Simulation summary

Pd$_{4}$Ni (No. 139), +2% uniaxial strain along [110], other dimensions held
functional: PBEsol
lowest zone-center optical phonon frequency (negative if imaginary): 87.27 cm⁻¹

TiZrO4 (Pmc21)
functional: SCAN
remark: doubtful: it includes the strain energy of another functional's geometry
heat of formation: -3.46 eV per atom
experiment: TiZrO4 (alloy, Pbcn): formation enthalpy -2024 kJ/mol (298 K, oxide-melt solution calorimetry)

CsRbAuSb (No. 11), on the lattice of CsRbAgSb
functional: PBEsol
remark: doubtful
average ε$_{∞}$: 7.536
long-wavelength index of refraction (isotropic average): 2.745

ScV3Ru4 (P4/mmm)
functional: PBEsol
mean atomic volume: 13.7 Å^3/atom

Cs$_{2}$SrPb$_{2}$Se$_{4}$ (No. 12), -0.5% biaxial strain in the (001) plane
functional: HSE06
theoretical electronic band gap: 1.70 eV

InPS$_{3}$ (No. 12)
functional: r2SCAN+D3(BJ)
remark: doubtful
hole conductivity effective mass (directional harmonic mean): 0.598 m_e

ClF (P21/c), at 3 GPa
functional: rVV10
mean atomic volume: 15.9 Å^3/atom

WPt4 (I4/m)
functional: LAK
D(E) averaged from about 0.4 eV below to about 0.4 eV above E$_{F}$: 0.782 states/eV per atom